PW91 predicts that gamma-MoC [P-6m2] (+2.25% shear strain between [1-100] and [11-20]) has an electronic density of states near the Fermi level (within about 0.2 eV) of 0.214 states/eV per atom and an avg. Fermi velocity v$_F$ of 5.548 10⁵ m/s.
rSCAN predicts that Pt$_4$GeSi$_3$ [#6] (uniaxial [010] strain of +0.8%) has an electronic density of states near the Fermi level (within about 0.2 eV) of 0.228 states/eV per atom.
r2SCAN meta-GGA predicts that nickel [#225] (strained +2.25% in shear between [110] and [001]) has an electronic density of states near the Fermi level (within about 0.2 eV) of 1.265 states/eV per atom, an avg. Fermi velocity v$_F$ of 3.455 10⁵ m/s, a spin polarization P close to the Fermi level of -77.41 %, a largest local spin magnetic moment μ$_{spin}$ of 0.756 μ_B, a ΔE vs. the undeformed cell of 2.431 meV per atom and a σ$_{shear}$ of 3.178 GPa. In the lab, unstrained Ni (Fm-3m) shows an ordered moment of 0.6 μB (for Ni, reduced to saturation at 0 K).
r2SCAN meta-GGA predicts that PbSn [R-3m] (started as R3m) (remark: doubtful) has an electronic density of states near the Fermi level (within about 0.2 eV) of 0.502 states/eV per atom and an avg. Fermi velocity v$_F$ of 15.53 10⁵ m/s.
GGA-PBEsol gives BeGeBi$_2$ [#156] an electronic density of states near the Fermi level (within about 0.2 eV) of 0.190 states/eV per atom and an avg. Fermi velocity v$_F$ of 5.219 10⁵ m/s.
GGA-PBE predicts that AuTe2I [Pmma, no. 51] (biaxially strained by -2% in the (001) plane) (remark: doubtful) has an electronic density of states near the Fermi level (within about 0.2 eV) of 0.159 states/eV per atom.
WC gives B11 TiAg [#129] an electronic density of states near the Fermi level (within about 0.2 eV) of 0.521 states/eV per atom.
DFT-LDA predicts that WMnB8 [P2/m] has an electronic density of states near the Fermi level (within about 0.2 eV) of 0.185 states/eV per atom, a spin polarization P close to the Fermi level of 23.03 % and a largest local spin magnetic moment μ$_{spin}$ of 0.546 μ_B.